DFT results

Crystal, Space group, System, Functional, Remark, Result, measured
Bi4Au3O12, #204, -, r²SCAN, -, heat of formation -0.76 eV atom⁻¹, -
La3RuIn, #194, -, r²SCAN, -, ρ_calc 6.98 g/cm³; decomposition energy ΔEd (compound minus competing phases) -43 meV per atom; cohesive energy Ec 4.60 eV atom⁻¹; Fermi-level density of states 0.49 per eV per atom, -
0D Cs3Sb2I9, -, -, diffusion Monte Carlo on cohesion (with LDA's fixed nodes), -, DMC cohesive energy 2.38 eV atom⁻¹, -
CsK2Ag3As2, #166, -, GLLB-SC, -, theoretical offset of the lowest direct bandgap above the fundamental bandgap with the GLLB-SC functional 0.00 eV, -
Y3C2, C2/m, (010) surface, r²SCAN, -, vacuum work function 2.38 eV, -
BaSn3, I4/mmm, -, r²SCAN, -, shear modulus 25 GPa; elastic modulus 61 GPa, -
Sc4AsS3, #139, -, GGA-PBEsol, -, atomic volume 17.8 A^3/atom, -
Mg3HgS4, #215, -, HSE, -, theoretical energy gap 2.99 eV, -
BaAl4S7, Pmn21, (011) surface, r²SCAN, may be polar, γ_surf 0.63 J m⁻², -
TiCrMn, Amm2, (101) surface, r²SCAN, -, γ_surf 2.40 J m⁻², -
perovskite ScVO3, -, "gap: own, wavelength: 589, thickness: 500", r2SCAN+U+rVV10, -, theoretical absorption onset relative to the band gap 0.03 eV; theoretical Kane energy parameter of the lowest vertical band-to-band transition 0.01 eV; n(589 nm) 2.11; birefringence at 589 nm 0.287, -
NiRu3Ga4, #47, "(010) surface, without spin polarization", r²SCAN, -, γ_surf 1.90 J m⁻², -
Li4RuH5, #87, -, r²SCAN, -, ρ_calc 2.81 g/cm³; decomposition energy ΔEd (compound minus competing phases) 19 meV per atom; cohesive energy Ec 2.87 eV atom⁻¹; Fermi-level density of states 0.10 per eV per atom, -
RbBaI3, #148, (10-17) surface, r²SCAN, perhaps lowered by a distortion, γ_surf 0.13 J m⁻², -
Ba2GaGe, Amm2, -, r²SCAN, -, net magnetic moment μ 0.00 μB/atom, -
antiperovskite Ca3GeN, -, -, r²SCAN, the magnetic order is undecided, max. atomic moment 0.30 Bohr magnetons; saturation magnetization 0.06 T; magnitude of the spin polarisation P at the Fermi energy 44 %; magnetic energy difference ΔE = E_other − EFM (lowest-energy other order) 2 meV per magnetic atom, -
BaBi2W2Mo2O16, #15, without spin polarization, r2SCAN+rVV10, -, theoretical energy gap 3.44 eV, -
ScCo3B2, #191, without spin polarization, r²SCAN, -, heat of formation -0.45 eV atom⁻¹, -
NbAu, #129, -, r²SCAN, -, heat of formation -0.12 eV atom⁻¹, -
Sc3Ni3Ga, Cmcm, -, r²SCAN, -, shear modulus 35 GPa; elastic modulus 96 GPa, -
V2O3, C2/c, -, r2SCAN+U, the magnetic order is undecided, net magnetic moment μ 0.00 μB/atom, -
RbAg2I3, #63, -, r2SCAN+rVV10, -, atomic volume 37.7 A^3/atom, -
MgGeP2, #122, -, DFT-LDA, -, shear modulus 32 GPa; elastic modulus 83 GPa, -
NdRh3B2, #191, -, r²SCAN, 4f moments left out, net magnetic moment μ 0.00 μB/atom, -
Sc3Co2Ga9, #71, -, r²SCAN, -, ρ_calc 6.63 g/cm³; decomposition energy ΔEd (compound minus competing phases) 32 meV per atom; cohesive energy Ec 3.85 eV atom⁻¹; Fermi-level density of states 0.19 per eV per atom, -
spinel CoCr2O4, -, "u: 7.8, double counting: following, bands: pbesol, kelvin: 600", "PBEsol+DMFT at 600 K with U = 7.8 eV, paramagnetic", -, paramagnetic DMFT band gap 2.84 eV; maximum persistent local magnetic moment along one axis in the paramagnetic state (DMFT) 2.93 Bohr magnetons; maximum root-mean-square z component of the instantaneous local moment in DMFT 3.07 Bohr magnetons, "CoCr2O4 (Fd-3m): band gap = 2.5 eV (single crystal, 10 K, optical conductivity onset from reflectivity)"
SrCa(O2)2, #5, -, r²SCAN, -, ρ_calc 3.83 g/cm³; decomposition energy ΔEd (compound minus competing phases) 18 meV per atom; cohesive energy Ec 4.65 eV atom⁻¹, -
TaVGa, #63, -, r²SCAN, -, net magnetic moment μ 0.00 μB/atom, -
Ba3In2WO9, #164, -, r2SCAN+rVV10, -, net magnetic moment μ 0.00 μB/atom, -
YBO3, Pnma, (101) surface, r²SCAN, -, γ_surf 0.93 J m⁻², -
AlTi2V2N3, P63/mmc, no spin, r²SCAN, -, atomic volume 10.7 A^3/atom, -
SrCoN, #131, (100) surface, r²SCAN, -, γ_surf 1.29 J m⁻², -